Calculated properties

tetragonal Ni2B (I4/mcm) by MS-PBEl => N(E) within ~0.2 eV of EF 0.591 states/eV per atom
trigonal CoPdAg2In (P3m1), +1.6% biaxial strain in the (0001) plane by r2SCAN+rVV10 => N(E) within ~0.2 eV of EF 0.491 states/eV per atom, degree of spin polarisation around EF -26.84 %, highest spin magnetic moment among all atomic sites 2.101 μB, strain energy 4.870 meV/atom, mean in-plane normal stress in the tension-positive convention 2.659 GPa
tetragonal Ta5V (P4/mmm) by DFT (LDA) => N(E) within ~0.2 eV of EF 1.372 states/eV per atom
tetragonal CaIn3Al (I4mm), at 2 GPa by DFT (PBEsol) => N(E) within ~0.2 eV of EF 0.266 states/eV per atom
tetragonal BaZnGa2Ge (I-4m2) by DFT (r2SCAN) => N(E) within ~0.2 eV of EF 0.316 states/eV per atom, isotropically averaged Drude plasma energy 4.053 eV, in-plane Drude plasma frequency 4.576 eV, Drude plasma frequency for light polarized along c 2.719 eV, ρ0λ averaged over transport directions 21.12 10⁻¹⁶ Ω m², ρ0λ within the basal plane 16.88 10⁻¹⁶ Ω m²
tetragonal VCo2Zn (P4/mmm), +3% shear strain between [110] and [001] by DFT (LDA) => N(E) within ~0.2 eV of EF 1.240 states/eV per atom, average Fermi velocity 1.608 10⁵ m/s
Zr3Te5Se (R3), on the lattice of Pt3Te5Se by HSE06+D3(BJ) => N(E) within ~0.2 eV of EF 0.309 states/eV per atom
cubic ordered Hf0.5Ti0.5Ru (Fm-3m) by DFT (LDA) => N(E) within ~0.2 eV of EF 0.228 states/eV per atom
tetragonal V4CoAg (P4/mmm), on the lattice of Ti4CoAg by r2SCAN+rVV10 => N(E) within ~0.2 eV of EF 0.992 states/eV per atom, degree of spin polarisation around EF 51.76 %, highest spin magnetic moment among all atomic sites 1.658 μB
rhombohedral RhPdO2 (R-3m) by OFR2 => N(E) within ~0.2 eV of EF 0.158 states/eV per atom, average Fermi velocity 5.550 10⁵ m/s
rhombohedral BaPdZnIn (R3m), on the lattice of BaAuZnIn by hybrid DFT (HSE06) => N(E) within ~0.2 eV of EF 0.497 states/eV per atom, average Fermi velocity 5.418 10⁵ m/s
trigonal ordered Hf0.5Zr0.5Se1.5Te0.5 (P3m1), -2.25% uniaxial strain along [1-100], other dimensions held by r2SCAN+D3(BJ) => N(E) within ~0.2 eV of EF 0.159 states/eV per atom, strain energy 4.790 meV/atom, uniaxial stress σ (positive in tension) -2.441 GPa
tetragonal Ti2Rh (I4/mmm) by DFT (LDA) => N(E) within ~0.2 eV of EF 0.512 states/eV per atom, average Fermi velocity 3.879 10⁵ m/s
SrCu (Cmcm) by DFT (r2SCAN) => N(E) within ~0.2 eV of EF 0.545 states/eV per atom, average Fermi velocity 5.582 10⁵ m/s, isotropically averaged Drude plasma energy 4.319 eV, ρ0λ averaged over transport directions 16.74 10⁻¹⁶ Ω m²
A15 V3Au, -0.8% biaxial strain in the (110) plane by r2SCAN+SOC => N(E) within ~0.2 eV of EF 1.617 states/eV per atom, strain energy 1.740 meV/atom, mean in-plane normal stress in the tension-positive convention -2.530 GPa
rhombohedral YZn2Al (R-3m), on the lattice of YPd2Al by SCAN => N(E) within ~0.2 eV of EF 0.399 states/eV per atom, average Fermi velocity 6.700 10⁵ m/s
monoclinic LuDyO4 (Cm) by DFT (PBEsol) => N(E) within ~0.2 eV of EF 1.111 states/eV per atom, degree of spin polarisation around EF -100 %, highest spin magnetic moment among all atomic sites 4.831 μB
rhombohedral TaWMoP3 (R3) by hybrid DFT (HSE06) => N(E) within ~0.2 eV of EF 0.400 states/eV per atom
monoclinic MgPtZn (Pm) by vdW-DF2 => N(E) within ~0.2 eV of EF 0.324 states/eV per atom
HfNbC2 (R-3m), +3% biaxial strain in the (11-20) plane, other dimensions held by rSCAN (remark: doubtful: the average over energy may be far from the value at the Fermi level itself, and can even change the other way) => N(E) within ~0.2 eV of EF 0.335 states/eV per atom
orthorhombic IrAg3 (Cmmm) by hybrid DFT (HSE06) => N(E) within ~0.2 eV of EF 0.465 states/eV per atom, average Fermi velocity 4.941 10⁵ m/s
cubic MgZrPd2 (Fm-3m) by DFT (r2SCAN) => N(E) within ~0.2 eV of EF 0.609 states/eV per atom, average Fermi velocity 5.462 10⁵ m/s, isotropically averaged Drude plasma energy 5.564 eV, ρ0λ averaged over transport directions 9.550 10⁻¹⁶ Ω m²
TiSi2-type TiGe2 by vdW-DF2 => N(E) within ~0.2 eV of EF 0.443 states/eV per atom
AlCu (P6/mmm) by TM => N(E) within ~0.2 eV of EF 0.306 states/eV per atom
hexagonal CePt5 (P6/mmm) by r2SCAN-L => N(E) within ~0.2 eV of EF 1.522 states/eV per atom, degree of spin polarisation around EF 55.22 %, highest spin magnetic moment among all atomic sites 0.781 μB
TiNiIrAl (F-43m), at 8 GPa by DFT (PBEsol) => N(E) within ~0.2 eV of EF 0.702 states/eV per atom, average Fermi velocity 3.478 10⁵ m/s
cubic InSn (Pm-3m) by DFT (r2SCAN) => N(E) within ~0.2 eV of EF 0.523 states/eV per atom, average Fermi velocity 13.32 10⁵ m/s
Ta3W2Ru (Cmm2) by optB88-vdW => N(E) within ~0.2 eV of EF 0.840 states/eV per atom
tetragonal CoPt8 (I4/mmm), +1.5% biaxial strain in the (001) plane by TM => N(E) within ~0.2 eV of EF 1.146 states/eV per atom, degree of spin polarisation around EF -15.90 %, highest spin magnetic moment among all atomic sites 2.184 μB
CuMnAs (P4/nmm), -3% biaxial strain in the (001) plane by hybrid DFT (HSE06) (remark: not the ground state; doubtful: it relaxed to a cell whose proportions differ from the given one's by over 8%) => N(E) within ~0.2 eV of EF 0.198 states/eV per atom, degree of spin polarisation around EF -21.94 %, highest spin magnetic moment among all atomic sites 4.515 μB, strain energy 12.29 meV/atom, mean in-plane normal stress in the tension-positive convention -4.258 GPa; vs experiment: CuMnAs (tetragonal Cu2Sb type, P4/nmm): ordered moment 3.6 μB (film, for Mn, 300 K, neutron diffraction)
CrB-type ScSi, at 5 GPa by hybrid DFT (HSE06) => N(E) within ~0.2 eV of EF 0.389 states/eV per atom, average Fermi velocity 5.816 10⁵ m/s
A15 Ta by DFT (PBEsol) => N(E) within ~0.2 eV of EF 0.991 states/eV per atom